Computed values

BaSrSbVO₆ (Pm) / r2SCAN meta-GGA (remark: doubtful: it includes the strain energy of another functional's geometry) / formation energy: -2.46 eV/atom
wurtzite Si₀.₅Ge₀.₅ / r2SCAN meta-GGA / volume: 21.3 Å^3/atom
orthorhombic nickel germanide (Pnma), (100) face, film thickness 8.0 Å / revPBE (remark: doubtful: it includes the strain energy of another functional's geometry) / surface energy γ: 1.47 J m⁻²
PbBi₂SnO₆ (R3) / DFT-LDA / a-axis lattice constant: 5.969 angstrom
In₂Ga₂Te₃Se, 2D sheet / HSE06 hybrid DFT (remark: doubtful: it includes the strain energy of another functional's geometry) / enthalpy of mixing from the two-dimensional end members InGaSe₂ and InGaTe₂ of the same structure type: -3.435 meV per atom
zinc-blende ZnS / Stillinger-Weber (force field) / volume: 19.7 Å^3/atom [experiment: volume 20.51 Å³/atom (diffraction)]
cubic sodium thioantimonate, (001) face, film thickness 17.8 Å / LAK / E_vac − E_VBM: 6.62 eV
AlBAs₂ (R3m), (112̄0) face, film thickness 7.4 Å / r2SCAN meta-GGA / calculated bandgap: 0.93 eV
NbMoSe3S (P3m1) / DFT-LDA / electronic DOS in a window of about ±0.4 eV centered on the Fermi energy: 0.406 states/eV per atom
InGaAlAs₃ (Imm2), neutral missing As atom (v_{As}) (next to 2 Al and 2 In), 30-atom supercell, elemental reference states / DFT (PBEsol) / E_f: 2.91 eV
anatase hafnia, neutral missing O atom (v_{O}), simulation box of 30 atoms / DFT (PBE) / average outward breathing displacement of the defect's nearest neighbours: -0.010 angstrom / largest host-atom relaxation distance: 0.040 angstrom
aluminium niobate (AlNbO₄) (Pnc2), Zn atom occupying an Al lattice site (Zn_{Al}), 1/4 substitution / PBE+rVV10L+U / net spin magnetisation per cell: 1 μ_B / largest on-site spin moment: 0.292 μ_B
CoNi₂Si₆ (P3̄m1) / DFT (PBEsol) / volume: 12.7 Å^3/atom
ordered Sn₀.₂₅Si₀.₂₅Ge₀.₅ (Pmn2₁), neutral Ge interstitial (Geᵢ), 32-atom supercell, elemental reference states / r2SCAN meta-GGA / E_f: 3.85 eV
ordered InP₀.₆As₀.₄ (R3m) / PET-OMat-S (machine-learned potential) / volume: 27.7 Å^3/atom
NbCoPb (F4̄3m) / DFT (PBE) / volume: 18.7 Å^3/atom
ordered Cu₂Sb₀.₂₅As₀.₇₅ (Amm2), P atom occupying an As lattice site (P_{As}) (site 1 of 2), 1/6 substitution / r2SCAN meta-GGA (remark: doubtful: it includes the strain energy of another functional's geometry) / substitution energy: 0.04 eV
Sn₄C₃Ge (R3m) / DFT (PBE) / calculated bandgap: 0.00 eV
LiFeP (P4/nmm), Co atom occupying a Fe lattice site (Co_{Fe}), 1/8 substitution / r2SCAN meta-GGA / substitution energy: -0.67 eV
L12 TiPt3 (Pm-3m) / DFT (PBEsol) / volume: 14.8 Å^3/atom [experiment: volume 14.80 Å³/atom (diffraction)]
ordered CdSe₀.₇₅Te₀.₂₅ (P3m1), Sb atom occupying a Cd lattice site (Sb_{Cd}) (site 2 of 4), 1/16 substitution / r²SCAN+D4 (remark: doubtful: it includes the strain energy of another functional's geometry) / substitution energy: 2.61 eV
TiNbGe₄ (F222), Ta atom occupying a Nb lattice site (Ta_{Nb}), 16.7% Ta doping / r2SCAN meta-GGA / a-axis lattice constant: 5.023 angstrom / length of lattice vector b: 8.673 angstrom / lattice parameter c: 8.808 angstrom / average nearest-neighbor distance at the 10-coordinate dopant site: 2.800 angstrom / relative change in volume per atom: -0.003 %
monoclinic sodium nickelate, (100) face, film thickness 7.5 Å / r2SCAN meta-GGA / E_vac − E_CBM: 5.56 eV
HfTiO4 (I41md), (110) surface, 4.7 Å film / HSE06 hybrid DFT / calculated bandgap: 5.52 eV [experiment: HfTiO4 (orthorhombic, Pbcn): optical gap 3.42 eV (film, as deposited, indirect allowed transition, XPS Hf:Ti 0.48:0.52, optical absorption)]